1. SiC3 in Imm2: PET-MAD-S 1.6 (machine-learned potential) atomic volume 8.0 Å³ per atom
2. wurtzite MgSe in P63mc: HSE06@PBE calculated band gap E_g 3.58 eV; vs measured: MgSe (zinc blende, F-43m): band gap = 4.05 eV (300 K)
3. trigonal Mo2S3Se in P3m1, uniaxial strain ε = -3% along [0001]: vdW-DF-cx hole eff. mass (directional harmonic avg.) 0.675 mₑ, strain-induced change in total energy 3.478 meV/atom, longitudinal stress in uniaxial tension (+) or compression (−) -2.264 GPa
4. hexagonal NiCu2Sn in P-6m2: DFT (r2SCAN) mean density of states in a window of roughly ±0.2 eV centred on E_F 0.579 states/eV per atom, mean Fermi speed 5.938 10⁵ m/s
5. BaSi2 in P4332: DFT (PBE) atomic volume 25.8 Å³ per atom; vs measured: BaSi2 (P-3m1): volume = 25.20 Å³/atom (diffraction)
6. CoTi in Pm-3m, on the lattice of CoAl: DFT (PBE) mean density of states in a window of roughly ±0.2 eV centred on E_F 1.123 states/eV per atom, mean Fermi speed 3.489 10⁵ m/s, spin polarization near the Fermi level 3.66 %
7. trigonal Cd2STe in P3m1, P3m1 site ordering, fraction of unlike pairs = 25%: DFT (PBE) (remark: doubtful: the gap is so narrow that the bands may be crossed or inverted) calculated band gap E_g 0.07 eV
8. orthorhombic TiVSi4 in Amm2: DFT (PBE) mean density of states in a window of roughly ±0.2 eV centred on E_F 0.504 states/eV per atom
9. monoclinic ScInGa2O6 in Cm: DFT (PBE) calculated direct band gap 2.474 eV
10. 2H-copper indium oxide, biaxially strained by -3% in the (0001) plane: PBE+D3 calculated band gap E_g 0.26 eV
11. In2Sb2S3Te2Se, sheet: GLLB-SC hole eff. mass (directional harmonic avg.) 0.571 mₑ
12. orthorhombic LaScAl2O6 in Imm2: DFT (r2SCAN) length of lattice vector a 5.300 angstrom, cell parameter along the b axis 7.414 angstrom, lattice constant c 5.226 angstrom, crystal density 5.399 g/cm³, mean nearest-neighbor separation 1.961 angstrom, shortest center-to-vertex distance in the Al coordination polyhedron 1.872 angstrom
13. hexagonal Pt2Si3 in P6_3/mmc: DFT (r2SCAN) atomic volume 15.9 Å³ per atom
14. SnMgO2, sheet: DFT (PBEsol) lowest zone-centre optic mode frequency (negative when imaginary) 191.6 cm^-1
15. tetragonal LiMg6GaO8 in P4/mmm, uniaxial strain ε = +2% along [110]: vdW-DF-cx m_e* 0.42 mₑ
16. monoclinic HfSi5N8 in Pm: SevenNet-0 (machine-learned potential) compression modulus 199 GPa
17. trigonal MoSeTe in P3m1, at 2 gigapascals: PBE+D3(BJ) crystal density 7.966 g/cm³, mean nearest-neighbor separation 2.597 angstrom, mean Mo-site bond distance (CN = 6) 2.632 angstrom
18. trigonal Li2PtC2 in P-3m1, uniaxial strain ε = +1% along [11-20]: DFT (r2SCAN) lattice constant c 5.188 angstrom, crystal density 5.815 g/cm³, mean nearest-neighbor separation 1.803 angstrom, shortest center-to-vertex distance in the C coordination polyhedron 1.262 angstrom, distance from carbon to the furthest atom in its first coordination sphere 1.262 angstrom, average Poisson strain -0.365 %
19. trigonal HfSSe in P3m1, at 0.5 gigapascals: PBE+D3(BJ) lowest zone-centre optic mode frequency (negative when imaginary) 109.8 cm^-1
20. tetragonal AlGe2TaO6 in P4/mmm, at 20 gigapascals: HSE06@PBE calculated direct band gap 2.285 eV
21. cubic NaMg4Sc in F-43m, uniaxial strain ε = -1.2% along [111]: DFT (PBE) mean density of states in a window of roughly ±0.2 eV centred on E_F 0.784 states/eV per atom
22. orthorhombic FeRhPdNi in Pmmm: DFT (PBEsol) atomic volume 12.7 Å³ per atom
23. Sc2GaAlO6 in Cm, +2.4% biaxial strain in the (100) plane: DFT (PBEsol) distance from oxygen to the furthest atom in its first coordination sphere 2.190 angstrom, out-of-plane strain ε_⊥ for the (100) orientation -2.096 %
24. rock-salt vanadium monoxide in Fm-3m, biaxially strained by +1.5% in the (110) plane: AM05 mean density of states in a window of roughly ±0.4 eV centred on E_F 0.749 states/eV per atom, largest single-site spin moment (m_max) 1.656 μB
25. MoReS4, sheet: DFT (PBE) mean density of states in a window of roughly ±0.2 eV centred on E_F 0.501 states/eV per atom
26. monoclinic Pd2Ni2GeSi3 in Pm: DFT (PBEsol) atomic volume 13.6 Å³ per atom
27. tetragonal TaRu in P4/mmm, uniaxial strain ε = +2.4% along [100]: DFT (PBE) atomic volume 16.1 Å³ per atom; vs measured: unstrained TaRu (P4/mmm): volume = 15.96 Å³/atom (diffraction)
28. Sr2TiN2F2 in I4/mmm, at 10 GPa: DFT-LDA calculated direct band gap 0.279 eV
29. monoclinic Pt2Pd2GeSi3 in Pm, uniaxial strain ε = -1.5% along [001]: DFT (r2SCAN) atomic volume 15.2 Å³ per atom
30. rock-salt AgCl in Fm-3m, +2.4% biaxial strain in the (111) plane, other dimensions held: DFT (r2SCAN) (remark: doubtful) hole eff. mass (directional harmonic avg.) 0.749 mₑ
31. monoclinic InAl2As3 in Cm: MACE-MPA-0 (machine-learned potential) E_f -0.39 eV/atom
32. Ga2SeS, sheet: DFT (PBE) length of lattice vector a 3.734 angstrom, mean nearest-neighbor separation 2.438 angstrom, separation of the outermost nuclei along the surface normal 4.748 angstrom